DFT results

[vdW-DF-C09] orthorhombic AuAlTeSe in Pmm2, at 6 GPa: average volume per atom = 21.7 Å³/atom
[GGA-PBEsol] trigonal SnGeSi in P3m1: average volume per atom = 25.4 Å³/atom
[PET-MAD-S 1.6+D3(BJ) (machine-learned potential)] ScGaO3 in R3c, -2% biaxial strain in the (0001) plane: average volume per atom = 10.3 Å³/atom
[DFT-LDA] ST12 carbon: average volume per atom = 5.5 Å³/atom [experiment: C (Fd-3m): volume 5.67 Å³/atom (323 K, diffraction)]
[GGA-PBEsol] tetragonal ordered Mg0.4Zn0.6O in I-4m2, -0.75% uniaxial strain along [001]: average volume per atom = 11.9 Å³/atom
[GFN1-xTB (tight binding)] ZrV5CN5 in P3m1, -1% biaxial strain in the (0001) plane (remark: doubtful: it relaxed to a cell whose proportions differ from the given one's by over 8%): average volume per atom = 9.0 Å³/atom
[PET-OMat-S (machine-learned potential)] trigonal IrCo2Ag in P3m1: average volume per atom = 13.7 Å³/atom
[r²SCAN+D3(BJ)] monoclinic AgHgAsO3 in Cc: average volume per atom = 14.7 Å³/atom
[GGA-PBE] tetragonal GeO2 (germanium(IV) oxide) in I41/amd: average volume per atom = 11.2 Å³/atom [experiment: GeO2 (P42/mnm): volume 9.20 Å³/atom (diffraction)]
[GGA-PBEsol] TiVGeSi3 in C2: average volume per atom = 13.6 Å³/atom
[RPBE] orthorhombic ordered Ta0.5Nb0.5C in Imm2: average volume per atom = 11.8 Å³/atom
[GGA-PBE] monoclinic IrNi3Ge2Si2 in Pm: average volume per atom = 13.7 Å³/atom
[PBE+U] tetragonal Sc2Cr2O7 in I41/amd: average volume per atom = 10.5 Å³/atom
[GGA-PBEsol] tetragonal ordered CaZr0.5Ti0.5O3 in P4/mmm: average volume per atom = 12.6 Å³/atom
[PET-OMAD-S (machine-learned potential)] rhombohedral Hf3Ge3N8 in R3: average volume per atom = 13.2 Å³/atom
[DFT-LDA] Hg2ClI in I4mm, +3% uniaxial strain along [110]: average volume per atom = 29.8 Å³/atom